Simulation summary

According to PBEsol, kesterite Cu2ZnGeTe4 (ε_[001] = +1.5%, uniaxial) has a mean atomic volume of 26.8 Å³/atom.
According to PBEsol, orthorhombic PdPt2AgO6 (palladium platinum silver oxide) (Cmmm) ((001) in-plane biaxial strain of +1.6%) has a mean atomic volume of 11.7 Å³/atom.
At the PET-OMAD-S (machine-learned potential) level, rhombohedral La-Zn compound La4Zn3 (R-3) shows a mean atomic volume of 25.4 Å³/atom.
According to PBEsol, trigonal Mg3Cd2ZnTe6 (magnesium cadmium zinc telluride) (P3m1) has a mean atomic volume of 32.8 Å³/atom.
At the PBEsol level, monoclinic Ti-Ta-W compound Ti2TaW6 (C2/m) shows a mean atomic volume of 15.8 Å³/atom.
At the PBEsol level, tetragonal Ti-Fe-Co-Ir compound Ti8Fe6CoIr (I4/mmm) shows a mean atomic volume of 12.8 Å³/atom.
At the SevenNet-0 (machine-learned potential) level, orthorhombic Ta-Nb-Ru-Co compound TaNbRu4Co2 (Pmm2) shows a mean atomic volume of 14.0 Å³/atom.
According to optPBE-vdW, orthorhombic iron diboride (FeB2) (Pmmn) has a mean atomic volume of 7.8 Å³/atom. In the lab, FeB2 (P6/mmm) shows a volume of 8.12 Å³/atom (diffraction).
At the HSE06 level, tetragonal Ta-Mn-Ni compound Ta5Mn4Ni (P4/mmm) ((001) in-plane biaxial strain of +1%) shows a mean atomic volume of 14.3 Å³/atom.
According to PBEsol, orthorhombic HfZrMn3Ge4 (hafnium zirconium manganese germanide) (Fmm2) has a mean atomic volume of 14.9 Å³/atom.
At the r2SCAN+rVV10 level, monoclinic Fe2 Ni4 S3 Se1 (Cm) shows a mean atomic volume of 12.3 Å³/atom.
At the r²SCAN level, tetragonal Cr-Pd compound CrPd3 (I4/mmm) (under 10 GPa pressure) shows a mean atomic volume of 14.1 Å³/atom.
At the HSE06 level, orthorhombic Ag3 Cl1 I2 (Imm2) shows a mean atomic volume of 33.1 Å³/atom.
According to r2SCAN+D3(BJ), WMoSSe2Te (P3m1) (-2% biaxial strain in the (0001) plane) has a mean atomic volume of 20.3 Å³/atom.
According to MACE-MPA-0 (machine-learned potential), tetragonal Sr3In2O6 (strontium indium oxide) (I4/mmm) ((001) in-plane biaxial strain of +0.75%) has a mean atomic volume of 16.5 Å³/atom.
At the vdW-DF2 level, MnFeCo3Ni3 (Cccm) shows a mean atomic volume of 12.0 Å³/atom.
At the r²SCAN level, WC-type NbN (P-6m2) (at 1.5 GPa) shows a mean atomic volume of 10.8 Å³/atom. In the lab, NbN (P-6m2) at ambient pressure shows a volume of 10.44 Å³/atom (diffraction).
At the GFN1-xTB (tight binding) level, trigonal Ge6 O1 (P-31m) (remark: doubtful) shows a mean atomic volume of 18.3 Å³/atom.
At the MACE-MPA-0 (machine-learned potential) level, hexagonal Mn-Ni compound MnNi5 (P-62m) shows a mean atomic volume of 11.2 Å³/atom.
At the MACE-MPA-0 (machine-learned potential) level, hexagonal BaPb3O4 (barium lead oxide) (P-62c) shows a mean atomic volume of 22.5 Å³/atom.
At the r²SCAN level, BaZrGeO5 (C2/c) shows a mean atomic volume of 15.1 Å³/atom.
At the r2SCAN+SOC level, trigonal Pd-Au-Cu-Sn compound Pd2AuCuSn4 (P312) shows a mean atomic volume of 20.3 Å³/atom.
According to HSE06+D3, rhombohedral C4 F6 (R-3m) (under 4.5 GPa pressure) has a mean atomic volume of 11.0 Å³/atom.
At the r2SCAN+SOC level, rhombohedral Mg-Rh-Al compound Mg2RhAl3 (R-3m) (under 20 GPa pressure) shows a mean atomic volume of 14.4 Å³/atom.